DFT results

Within r2SCAN+D3(BJ), hexagonal InSnSb [P6_3mc] (+1.2% strain applied along the [0001] axis) is found to have a volume of 29 Å³/atom.
trigonal ordered Sc0.5In0.5N [P3m1] was studied in r2SCAN meta-GGA, where its volume equals 15 Å³/atom.
tetragonal ScTi2InC [P4/mmm] was studied in r2SCAN meta-GGA, where its volume equals 16 Å³/atom.
tetragonal KLiMgTe2 [I-4m2] was studied in GGA-PBEsol, where its volume equals 30 Å³/atom.
AgCuCdSiTe4 [I-4] (+1% biaxial strain in the (110) plane) was studied in HSE06 hybrid DFT, where its volume equals 30 Å³/atom.
Within BLYP, cubic SrCu4Ag [F-43m] is found to have a volume of 18 Å³/atom.
Within r2SCAN meta-GGA, tetragonal beryllia [I4/m] (under biaxial strain of +1.5% in the (001) plane) is found to have a volume of 8 Å³/atom. When unstrained BeO (P63mc) is measured, the volume is 6.90 Å³/atom (diffraction).
Within rVV10, tetragonal ordered Sn0.25Ge0.75O [I4mm] is found to have a volume of 16 Å³/atom.
Within MACE-MPA-0 (machine-learned potential), monoclinic Rb2BaSn2Te4 [C2/m] is found to have a volume of 42 Å³/atom.
rhombohedral ordered MgS0.5Se0.25Te0.25 [R3m] was studied in HSE06 hybrid DFT, where its volume equals 26 Å³/atom.
Within vdW-DF-cx, rhombohedral AlBAs2 [R3m] (under biaxial strain of +2% in the (0001) plane) is found to have a volume of 19 Å³/atom.
Within GGA-PBEsol, LiO [P-62m] (at 6 GPa) is found to have a volume of 8 Å³/atom. In experiments on LiO (P63/mmc) at ambient pressure, the volume is 8.47 Å³/atom (diffraction).